{"compound": "MnAu2", "space_group": "I4/mmm, no. 139", "method": "PBE", "total magnetic moment per atom [μB/atom]": 1.3, "measured": "saturation moment per atom 1.16 μB (tetragonal, in a saturating field, field-induced ferromagnetic state, extrapolated to infinite field and 0 K, magnetization)"}
{"compound": "Ba2CoWO6", "space_group": "Fm-3m", "system": "-0.75% biaxial strain in the (001) plane", "method": "r2SCAN+rVV10", "total magnetic moment per atom [μB/atom]": 0.3, "measured": "unstrained Ba2CoWO6 (Fm-3m): saturation moment per atom 0.21 μB (in a saturating field, 1.6 K, pulsed-field magnetization)"}
{"compound": "chromium monosilicide", "space_group": "P63/mmc, no. 194", "method": "PBE", "total magnetic moment per atom [μB/atom]": 1.0}
{"compound": "Fe4Pt", "space_group": "I4/mmm, no. 139", "method": "LDA", "total magnetic moment per atom [μB/atom]": 2.1}